DFT results

crystal & symmetry & case & method & remark & result & expt. \\
\hline
BaAg₂F₁₂ & P-4m2 & - & rev-vdW-DF2 & - & volume 16.6 Å³ per atom & - \\
(11-20) Cd₃HgS₂Te₂ surface & P3m1 & 4.4-Å-thick slab & DFT (r2SCAN) & - & electron affinity 3.42 eV & - \\
NbRh₂Al & - & (110) slab, roughly 8 Å in thickness, outermost Al sites occupied by Ga & BEEF-vdW & - & work function 4.63 eV & - \\
Ca6TiO8 & Fm-3m & neutral O vacancy (5-fold site), 30-atom cell, from the pure elements & hybrid DFT (HSE06) & doubtful: it includes the strain energy of another functional's geometry & formation energy 6.65 eV & - \\
V₃Ni₅ & Pbam & point defect Nb_{V} (next to 8 Ni and 4 V), 1 out of 12 & DFT-PBEsol & - & density of states within about 0.4 eV of the Fermi level 1.037 states/eV per atom & - \\
Fe₂RhAu & P4/mmm & point defect Fe_{Rh}×, supercell of 32 atoms & DFT (r2SCAN) & doubtful: the cells may differ in a second way, such as a distortion that only some of them made, so their differences needn't come from the stated change & net spin moment of the cell 59.98 μB; largest spin moment on one atom 3.293 μB & - \\
Sr₂IrNiGa₄ & Pm & - & DFT (LDA) & - & calculated band gap 0.00 eV & - \\
bridgmanite (magnesium metasilicate) & Pnma & point defect C_{O} (4-fold site), 1 out of 24 & DFT (LDA) & - & net spin moment of the cell 1.999 μB; largest spin moment on one atom 0.767 μB & - \\
Sc₂CrMnCSi₂ & Cm & - & DFT (r2SCAN) & doubtful & calculated band gap 0.00 eV & - \\
Rb₂Au₆SnSi & R3m & - & DFT (r2SCAN) & doubtful: the cell and its end members may not have kept one structure & energy of mixing from RbAu3Si and RbAu3Sn in the R3m structure -2.757 meV/atom & - \\
NaAlI₄ (sodium aluminum iodide) & I-4 & - & DFT-PBEsol & - & volume 45.2 Å³ per atom & NaAlI4 (Pnma): volume 41.29 Å³/atom (diffraction) \\
(100) Ge₄Si surface & C2/m & H-terminated 5.7 Å slab & DFT (r2SCAN) & - & surface energy relative to the bulk and H2 molecules 0.456 J/m² & - \\
CaPdCd & Pnma & - & DFT (r2SCAN) & - & volume 22.3 Å³ per atom & - \\
Pt₃Au & Cmmm & point defect Ag_{Au}, 1 out of 8 & DFT-PBEsol & - & substitution energy -0.19 eV & - \\
(11-20) RbGeVCl₆ surface & P312 & 9.8-Å-thick slab & hybrid DFT (HSE06) & - & largest spin moment on one atom 1.826 μB & - \\
(100) YScGa surface & P4/nmm & 10.6-Å-thick slab & DFT-PBEsol & - & surface energy 1.31 J/m² & - \\